First-principles data

## Ag5CuSn2 [Pmm2]
PBE results
E_f: 0.0 eV/atom

## Sr2OI2 [Ibam]
MACE-MPA-0 (machine-learned potential) results
E_f: -2.3 eV/atom

## CoAl2 [I4/mmm]
PBEsol results
E_f: -0.4 eV/atom

## rock-salt lead monoselenide [Fm-3m]
PET-OMat-S (machine-learned potential) results
E_f: -0.6 eV/atom
experimental value: formation enthalpy -25.1 kcal/mol (298 K, hot-zone calorimetry)

## Bi2LaFeO6 [R3]
r2SCAN results
remark: doubtful: it includes the strain energy of another functional's geometry
E_f: -1.9 eV/atom

## Sr3CuFe2O6 [Pmmm]
PBEsol results
E_f: -2.0 eV/atom

## KRbPd3Te4 [Fdd2]
WC results
remark: doubtful: it includes the strain energy of another functional's geometry
E_f: -0.6 eV/atom

## MgSn2Zn9O12 [P31m]
LDA results
remark: doubtful: it includes the strain energy of another functional's geometry
E_f: -1.6 eV/atom

## SnSi2C3 [Cmc21]
PBEsol results
E_f: 0.1 eV/atom

## In2GaAlO6 [Cm]
PBE results
remark: doubtful: it includes the strain energy of another functional's geometry
E_f: -2.0 eV/atom

## ScSnGeSbSe2S3 [P3m1]
rVV10 results
E_f: -0.8 eV/atom

## HfZrO4 [Pmmn]
LAK results
remark: doubtful: it includes the strain energy of another functional's geometry
E_f: -3.8 eV/atom

## W3VS8 [Pmm2]
PET-OMAD-S (machine-learned potential) results
remark: doubtful: it includes the strain energy of another functional's geometry
E_f: -0.9 eV/atom

## TiTaAl4 [Amm2]
PBEsol results
E_f: -0.3 eV/atom

## SnSi3 [Pmma]
PET-OMAD-S (machine-learned potential) results
E_f: 0.1 eV/atom

## LaYAl2O6 [I-42m]
SevenNet-l3i5 (machine-learned potential) results
E_f: -3.3 eV/atom

## In4Ga2P3As3 [Cm]
PET-MAD-S 1.6 (machine-learned potential) results
E_f: -0.4 eV/atom

## In2PAs [R3m]
PET-OMAD-S+D3(BJ) (machine-learned potential) results
E_f: -0.1 eV/atom

## lautite (CuAsS)
LDA results
remark: doubtful: it includes the strain energy of another functional's geometry
E_f: -0.2 eV/atom
experimental value: formation enthalpy -64.3 kJ/mol (at 298 K, by electromotive force measurements)

## Ca2MgCdF8 [Pmm2]
r2SCAN results
remark: doubtful: it includes the strain energy of another functional's geometry
E_f: -3.7 eV/atom

## CdHgZn3S5 [R3m]
PBE results
remark: doubtful: it includes the strain energy of another functional's geometry
E_f: -0.6 eV/atom

## Al6SbAs5 [P31m]
PBEsol results
E_f: -0.4 eV/atom

## Zr2Fe [I4/mcm]
PBE results
remark: doubtful: it includes the strain energy of another functional's geometry
E_f: -0.1 eV/atom

## HfZrSn2O8 [P222]
PBE results
E_f: -2.5 eV/atom

## cubic zinc monosulfide
LDA results
remark: doubtful: it includes the strain energy of another functional's geometry
E_f: -0.9 eV/atom
experimental value: formation enthalpy -49.2 kcal/mol (zinc blende, 298 K)

## marcasite-type RuSb2 [Pnnm]
r2SCAN results
remark: doubtful: it includes the strain energy of another functional's geometry
E_f: -0.3 eV/atom
experimental value: formation enthalpy -0.174 eV per atom (give or take 0.016, by direct synthesis calorimetry)

## Cu2ReBr6 [R-3], sheet, 1 layer
rev-vdW-DF2 results
E_f: -0.4 eV/atom

## TiSn3O8 [P3m1]
r2SCAN results
E_f: -1.8 eV/atom

## WMoO6 [Amm2], nanosheet, 1 layer
PBE results
remark: doubtful: it includes the strain energy of another functional's geometry
E_f: -2.0 eV/atom

## MgAg2 [Fd-3m]
LDA results
E_f: -0.1 eV/atom

## CaCdF4 [Pmmn]
PET-MAD-S 1.6+D3(BJ) (machine-learned potential) results
E_f: -3.4 eV/atom

## rhombohedral trinickel disulphide
MACE-MPA-0 (machine-learned potential) results
E_f: -0.4 eV/atom
experimental value: formation enthalpy -48.5 kcal/mol (heazlewoodite)